Calculated properties

compound	symmetry	system	experiment	theory	result
Bi2OSe2	C2/m	-	-	r2SCAN+rVV10	heat of formation -0.7 eV/atom
HfScTe3	R-3	-	-	r2SCAN	square root of the Fermi-surface average of v_F² 3.33 10⁵ m/s; plasma frequency along the a axis 2.23 eV; ħω_p,b 2.23 eV; c-axis plasma energy ħω_p 1.65 eV
Be2Li4P2S	P-3m1	-	-	HSE06+D3	heat of formation -0.9 eV/atom
Li2TiWN4	Pc	-	-	r2SCAN	rigidity modulus 44.7 GPa; elastic modulus (E) 112 GPa
ordered Mg0.75Cd0.25Se0.125S0.875	I4/mmm	(310) face	-	r2SCAN	specific surface energy 0.6 J/m²
sodium aluminum tetrafluoride	Cmcm	-	-	r2SCAN+rVV10	frequency of the lowest-lying optical mode -22 1/cm; ω_max(Γ) with LO–TO splitting 763 1/cm
TiZnCu2S4	I-4	(100) face	-	r2SCAN	specific surface energy 0.7 J/m²
SnO	Cmce	-	SnO (P4/nmm): volume = 18.13 Å³/atom (296 K, diffraction)	rev-vdW-DF2	mean atomic volume 18 Å³/atom
Zr2O	Pnnm	-	-	isotropic Eliashberg theory in r2SCAN	superconducting transition temperature from isotropic Eliashberg theory 0.0 K
Sr2GaNbO6	Fm-3m	-	-	PBE0	mean atomic volume 12 Å³/atom
W2NbCuTe6	Cmc21	-	-	r2SCAN	total magnetic moment per atom 0.0 μB/atom
CaBaSbI	R3m	-	-	Meep, on r2SCAN with the gap of HSE06	wire grid polarizer contrast ratio at 193 nm 22.2 dB; WGP transmission T (λ = 193 nm) 28 %